Simulation summary

Calculations on rhombohedral Hg3Mg4S3Te4 in R3m, no. 160 with HLE16 (remark: doubtful: the gap is so narrow that the bands may be inverted) yield a mh* (harmonic average over directions) of 0.281 m_0. With LDA, we obtain for C10H4F3NO2S in P21/c (at 2 GPa) a calculated Eg (direct) of 2.595 eV. With SevenNet-0 (machine-learned potential), we obtain for rhombohedral BaIrGa2 in R-3m, no. 166 a G_VRH of 12.39 GPa, a modulus of elasticity (Hill average) of 34.85 GPa, an energy relative to the Cmcm phase of 23.73 meV/atom, a Voigt-Reuss-Hill Poisson ratio ν_VRH of 0.406, a longitudinal wave velocity of the polycrystalline aggregate of 3.098 km s⁻¹ and a S-wave velocity of the polycrystalline material of 1.231 km s⁻¹. With HSE06, we obtain for trigonal Zr3Pd4In2 in P-3m1, no. 164 (at p = 9 GPa) a calculated E_gap of 0.00 eV. With r2SCAN50, we obtain for monoclinic barium orthosilicate in P2_1/m, no. 11 (biaxially strained by -2.4% in the (100) plane) a calculated E_gap of 9.31 eV. Calculations on tetragonal KGaTe2 in I-42d, no. 122 (at the lattice parameters of AgGaTe2) with MN15 yield a calculated Eg (direct) of 4.161 eV. In the lab, unstrained Ta2O5 (Pmmm) shows a volume of 12.73 Å³/atom (diffraction). Calculations on monoclinic tantala in C2/m, no. 12 (under uniaxial strain of -1.2% in the [100] direction) with GGA-PBEsol yield a V/N of 17.7 Å3/atom. Calculations on monoclinic Cd3S2Te in Cm, no. 8 (biaxially strained by +4.5% in the (001) plane) with GW (G0W0@PBEsol) yield a calculated Eg (direct) of 1.000 eV. Calculations on rutile-type palladium(II) fluoride in P4_2/mnm, no. 136 (relaxed from the Pnnm structure) with HSE06 yield a calculated E_gap of 0.00 eV. With GGA-PBEsol, we obtain for MgZrRuRh in P4/nmm a V/N of 15.9 Å3/atom. Calculations on trigonal ordered Al2.5In0.5NAs2 in P3m1, no. 156 with HSE06 yield a calculated E_gap of 0.00 eV. With r²SCAN, we obtain for Ge5Si8C in R3m (-2% biaxial strain in the (0001) plane) an a-axis length of 3.736 Å, a lattice constant c of 66.05 Å, a density ρ of 3.743 g/cm^3, an average nearest-neighbor distance ⟨dNN⟩ of 2.271 Å, a d_min(Si–first shell) of 2.224 Å and a largest Si–ligand distance in the first coordination shell of 2.393 Å.